When SnGeO₄ (Cmmm) (applied [001]–[010] shear of +3.6%) is calculated with MACE-MPA-0 (machine-learned potential) (remark: without LO-TO splitting), the top zone-centre optical mode is 734 cm⁻¹.
When Ga2PAs (F-43m) is calculated with SevenNet-0 (machine-learned potential), the formation enthalpy is -0.39 eV/atom.
When Nb₂TaAsO₁₀ (Pm) is calculated with r2SCAN, the shortest bond length from As to its first coordination sphere is 1.659 Å and the longest As–X distance (X = first-shell neighbor) is 1.948 Å.
When Si3TiO8 (Cmmm) is calculated with AM05+U, the calculated E_g is 2.03 eV.
We ran PBEsol on InCu (R-3m) and found that its formation enthalpy is 0.19 eV/atom.
When ZrOS (P213) is calculated with PW91, the hole effective mass m_h* harmonically averaged over directions is 0.633 m_0.
When GaAlPSb (I-4m2) is calculated with PBE (remark: doubtful: it includes the strain energy of another functional's geometry), the formation enthalpy is -0.27 eV/atom.
We ran MACE-MPA-0 (machine-learned potential) on CrV₃O₈ (Cmmm) ((001) plane strained biaxially by +1%) and found that its atomic volume is 10.3 A^3/atom.
We ran PBE+U on FeCo₂K₅O₆ (I-42d) and found that its formation enthalpy is -1.54 eV/atom.
We ran PBEsol on Hf3Pt2Si3 (Cmcm) and found that its near-Fermi-level density of states (DOS, window half-width ≈ 0.4 eV) is 0.404 states/eV per atom.
When TiMoN2 (P-3m1) is calculated with PBEsol (remark: doubtful), the mean carrier speed at the Fermi energy is 3.427 10⁵ m/s.
When anatase HfO₂ is calculated with SCAN (remark: doubtful), the hole effective mass m_h* harmonically averaged over directions is 1.080 m_0.
When Bi₂LuO₄Cl (P4/mmm) is calculated with PBEsol, the atomic volume is 16.0 A^3/atom. Experimentally, it has a volume of 16.18 Å³/atom (diffraction).
We ran vdW-DF-cx on HgCdSSe (Pmm2) ((001) plane strained biaxially by +2.4%) and found that its strain energy is 3.202 meV atom⁻¹ and its average of the two in-plane principal stresses (tension taken as positive) is 0.764 GPa.
We ran GLLB-SC on Ge₃SiO₈ (C2/m) (-2.4% strain along [001], no Poisson relaxation) and found that its hole effective mass m_h* harmonically averaged over directions is 1.643 m_0.
When PbGe (F-43m) is calculated with MACE-MPA-0 (machine-learned potential) (remark: without LO-TO splitting), the top zone-centre optical mode is 151 cm⁻¹.